First-principles data

* rhombohedral perovskite lanthanum aluminate, +2.25% axial strain in the [11-20] direction: r²SCAN lowest zone-center optical phonon frequency (negative if imaginary) 55.46 cm⁻¹
* tantalum nickel silicide TaNiSi2 in Pmm2: GGA-PBEsol enthalpy of formation -0.36 eV per atom
* Co-Cu-In compound CoCuIn3 in P3m1: GGA-PBE lowest zone-center optical phonon frequency (negative if imaginary) 96.80 cm⁻¹
* TaWCrAsP2 in Cm: MACE-MPA-0 (machine-learned potential) cell volume per atom 14.8 Å³ per atom
* Ga2Al2NAs3 in R3m: GGA-PBE enthalpy of formation -0.21 eV per atom
* Nb-Zn compound Nb3Zn in Pmm2: GGA-PBEsol (remark: doubtful) average electron speed at the Fermi level 3.014 10⁵ m/s
* potassium scandium hafnium oxide KScHf2O6 in Amm2: GGA-PBEsol (remark: doubtful) electron effective mass m* 1.86 mₑ
* tin silicide SnSi3 in Fmm2: GGA-PBEsol first-shell Sn bond distance (max.) 2.619 Å
* MgSiAs2O8 in Amm2, +2% axial strain in the [010] direction: HSE06@PBE computed Eg (direct) 4.139 eV
* Ti2NbC2N in I4mm, -4.5% uniaxial strain along [100]: GGA-PBEsol density of states N(E) averaged over approximately EF ± 0.2 eV 0.325 states/eV per atom, E_strain 33.47 meV per atom, uniaxial stress (tension positive) -23.83 GPa
* CdSnO2 in Pm: PBE+D3(BJ) computed band gap Eg 0.42 eV
* Ti3MoCo8 in R3m: GGA-PBEsol density of states N(E) averaged over approximately EF ± 0.4 eV 1.514 states/eV per atom
* lead beryllium sulfide PbBeS2 in I4/mcm: r²SCAN+rVV10 (remark: without LO-TO splitting) highest optical phonon frequency at Γ 491 cm⁻¹
* AlBP2 in P3m1: GGA-PBE density 2.568 g cm⁻³, ⟨dNN⟩ 2.093 Å, lattice constant a 3.519 Å, cell parameter along the c axis 6.015 Å, mean distance between the P site and its first-shell neighbors 2.150 Å
* NiZnGa4 in C2/m: MACE-MPA-0 (machine-learned potential) cell volume per atom 17.0 Å³ per atom
* GdCo5 in P6/mmm: LAK net magnetic moment μ 2.55 μ_B/atom; vs expt.: saturation moment per atom 0.217 μB
* Cu3S2Se in P-6m2, +2.4% uniaxial strain along [0001]: GGA-PBEsol (remark: doubtful) average Poisson strain -0.294 %
* SbTaCl8 in Cmmm, P = 1 GPa: HSE06@PBE computed Eg (direct) 2.150 eV
* InGa2ScN4 in P-42m: GGA-PBEsol cell volume per atom 13.0 Å³ per atom
* fcc cobalt, NSP calculation: GGA-PBE (remark: doubtful: it includes the strain energy of another functional's geometry) energy relative to the ferromagnetically initialized state 141.3 meV per Co atom
* Mn-Fe-Pb compound Mn3Fe3Pb2 in P-6m2: GGA-PBEsol enthalpy of formation 0.34 eV per atom
* Ga3P2As in Cc: GGA-PBEsol density 4.584 g cm⁻³, ⟨dNN⟩ 2.367 Å, lattice constant a 6.746 Å, unit cell dimension b 11.69 Å, cell parameter along the c axis 6.745 Å, cell angle beta (conventional cell) 109.4 deg
* CaCl2 (calcium chloride), freestanding sheet, ΔL/L0 = +3% along the in-plane direction orthogonal to a shortest lattice vector, other dimensions clamped: LDA E_vac − E_VBM 8.16 eV
* IrRhAl2 in P4/mmm: GGA-PBEsol lowest zone-center optical phonon frequency (negative if imaginary) 137.6 cm⁻¹
* rock-salt scandium nitride in Fm-3m: GGA-PBEsol cell volume per atom 11.1 Å³ per atom; vs expt.: volume 11.39 Å³/atom (diffraction)
* Sb2O2BrI in P4mm: PBE+D3(BJ) density 6.261 g cm⁻³, ⟨dNN⟩ 2.580 Å, lattice constant a 3.846 Å, cell parameter along the c axis 8.648 Å, avg. NN distance at the Sb site (4 neighbors) 2.272 Å
* B2NP in C2/m, P = 0.5 GPa: LDA cell volume per atom 11.7 Å³ per atom
* iron manganese oxide FeMn2O4 in Imm2: PBE+U cell volume per atom 11.6 Å³ per atom
* barium calcium tungsten oxide BaCaW2O8 in I-4: GGA-PBE (remark: doubtful) electron effective mass m* 2.20 mₑ
* rutile tin dioxide in P42/mnm: PET-OMat-S (machine-learned potential) lowest zone-center optical phonon frequency (negative if imaginary) -67.17 cm⁻¹
* NiTi2S2Se2 in Cm, -3% axial strain in the [100] direction: GFN1-xTB (tight binding) (remark: doubtful: it relaxed to a cell whose proportions differ from the given one's by over 8%) cell volume per atom 17.5 Å³ per atom
* L10 TaIr: GGA-PBE (remark: without LO-TO splitting) highest optical phonon frequency at Γ 171 cm⁻¹